Calculated properties

When TiTaNbRu3 (space group P4mm, #99) is calculated with r2SCAN, the lattice constant a is 3.068 Å and the lattice constant c is 9.788 Å.
We ran r2SCAN+D3(BJ)-ATM on a sheet of TaTi2Sn2Se10 (space group C2/m) (1 layer) and found that its formation energy is -0.8 eV per atom.
When Zr replacing Hf (Zr(Hf)) in Ca3HfPd4 (space group P4/mmm, #123) (1-in-4 replacement) is calculated with r2SCAN, the lattice constant a is 3.413 Å, the lattice constant c is 14.32 Å, the mean distance from the doped site to its 8 nearest neighbours is 2.828 Å and the change in volume per atom is 0.281 %.
We ran HSE06 on a neutral Mg vacancy in K2MgCl2I2 (space group I4/mmm) (35-atom cell, from the pure elements) (remark: doubtful: it includes the strain energy of another functional's geometry) and found that its formation energy is 6.3 eV.
When Ge replacing In (Ge(In)) (site 3 of 4) in In4TeS3 (space group Pm, #6) (x_Ge = 12.5%) is calculated with r2SCAN, the lattice constant a is 4.665 Å, the lattice constant b is 4.055 Å, the lattice constant c is 11.09 Å, the mean distance from the doped site to its 4 nearest neighbours is 2.719 Å and the change in volume per atom is -4.002 %.
We ran r2SCAN on NdZnAsO (space group P4/nmm, #129) (remark: doubtful: it includes the strain energy of another functional's geometry) and found that its formation energy is -1.9 eV per atom.
When BaAg3In (space group I4mm, #107) is calculated with HSE06, the density of states within about 0.2 eV of the Fermi level is 0.381 states/eV per atom.
When Zr3Mn2Zn (110) (space group P4/mmm, #123) (t_film = 9.0 Å) is calculated with LDA, the magnetic moment is 0.3 μB per atom.
When TiTa2NbC4 (110) (space group P4/mmm, #123) (t_film = 8.8 Å) is calculated with PBEsol, the density of states within about 0.2 eV of the Fermi level is 0.271 states/eV per atom.
When WMoS3Te (space group Cm, #8) is calculated with PET-MAD-S 1.6+D3(BJ) (machine-learned potential), the formation energy is -0.8 eV per atom.
When Mg2Zn3S2Te3 (space group R3m, #160) is calculated with PBEsol, the hole mass (harmonic mean over directions) is 0.277 m_e.
When PrRh2Si2 (space group I4/mmm, #139) is calculated with HSE06, the density of states within about 0.2 eV of the Fermi level is 0.301 states/eV per atom, the spin polarisation near the Fermi level is 3.62 % and the largest spin moment on one atom is 2.013 μB. As measured, it has an ordered moment of 2.99 μB (polycrystal, for Pr, neutron diffraction).
When Ag2CdSiS3Te (010) (space group Cm, #8) (t_film = 15.7 Å) is calculated with HSE06, the ionization energy is 6.3 eV.
When Fe3In (space group P63/mmc) is calculated with PBEsol, the volume is 13 Å³ per atom.
We ran WC on La6InPbGe (space group P-6, #174) and found that its calculated band gap is 0.0 eV.
When Ag2Cu3Al5 (space group Cm, #8) is calculated with r2SCAN, the lattice constant a is 12.38 Å, the lattice constant b is 4.142 Å, the lattice constant c is 7.220 Å and the β of the conventional cell is 124.9 °.
When BaAg2Al (10-10) (space group R-3m, #166) (t_film = 7.9 Å) is calculated with HSE06, the density of states within about 0.2 eV of the Fermi level is 0.494 states/eV per atom.
When neutral Zr on the Pd site (Zr(Pd)) in Zr2PdS4 (space group I4_1/amd, #141) (cell size N_atoms = 28) is calculated with PBEsol (remark: doubtful), the net spin moment of the cell is 0.405 μB and the largest spin moment on one atom is 0.029 μB.
When a (100)-oriented film of ScHf2Zn9 (ca. 8 Å thick, in the ordered crystal's own setting, outermost Zn sites occupied by Ga) is calculated with HSE06, the calculated band gap is 0.0 eV.
When CdMg2Zn2O5 (space group C2, #5) is calculated with Hartree-Fock, the median energy of the optical transitions is 19.66 eV.
When the (10-10) surface of Hf2ZrMo3N6 (space group P-62m) (13.2 Å film) is calculated with PET-OMat-S (machine-learned potential), the surface energy is 1.9 J/m².
When the (110) surface of La3NOS2 (space group C2/m) (7.8 Å film) is calculated with HSE06, the calculated smallest direct gap is 2.906 eV.
We ran r2SCAN on Hf4GaGeB2 (space group Amm2, #38) and found that its density of states within about 0.4 eV of the Fermi level is 0.478 states/eV per atom.
We ran HSE06 on NaCaLuH6 (space group P-6, #174) and found that its calculated widest gap near the Fermi level is 4.218 eV and its calculated gap between filled and empty levels is 4.218 eV.